DFT results

- GaAl5P2Sb4 in Cm: PET-OMat-S (machine-learned potential) (remark: without LO-TO splitting) ω_max(Γ) 362 cm⁻¹
- Ga2Al2N3P in Pmm2: PET-OMAD-S (machine-learned potential) (remark: without LO-TO splitting) ω_max(Γ) 665 cm⁻¹
- antiperovskite CCdNi3: MACE-MPA-0 (machine-learned potential) (remark: without LO-TO splitting) ω_max(Γ) 438 cm⁻¹
- aurous chloride in P6_3mc: DFT (PBE) (remark: doubtful: it relaxed to a cell whose proportions differ from the given one's by over 8%; without LO-TO splitting) ω_max(Γ) 286 cm⁻¹
- Ag2O2Pd in Immm, pressurized to 2 GPa: DFT (PBE) (remark: without LO-TO splitting) ω_max(Γ) 451 cm⁻¹
- calcite-type chromium orthoborate: DFT-LDA (remark: without LO-TO splitting) ω_max(Γ) 1264 cm⁻¹
- wurtzite gallium monophosphide: DFT (PBE) (remark: without LO-TO splitting) ω_max(Γ) 354 cm⁻¹; vs observed: GaP (F-43m): highest zone-centre phonon 364.8 cm⁻¹ (far-infrared ellipsometry)
- LiMgBO3 in C2/c: DFT (PBEsol) (remark: without LO-TO splitting) ω_max(Γ) 1288 cm⁻¹
- NbMo2CrN4 in P2/m: MACE-MPA-0 (machine-learned potential) (remark: without LO-TO splitting) ω_max(Γ) 618 cm⁻¹
- NiAs-type NiTe in P63/mmc, +1% biaxial strain in the (0001) plane: MACE-MPA-0 (machine-learned potential) (remark: without LO-TO splitting) ω_max(Γ) 199 cm⁻¹
- Cd4MgTe5 in Imm2: MACE-MPA-0 (machine-learned potential) (remark: without LO-TO splitting) ω_max(Γ) 225 cm⁻¹
- rocksalt hafnium(IV) carbide: MACE-MPA-0 (machine-learned potential) (remark: without LO-TO splitting) ω_max(Γ) 387 cm⁻¹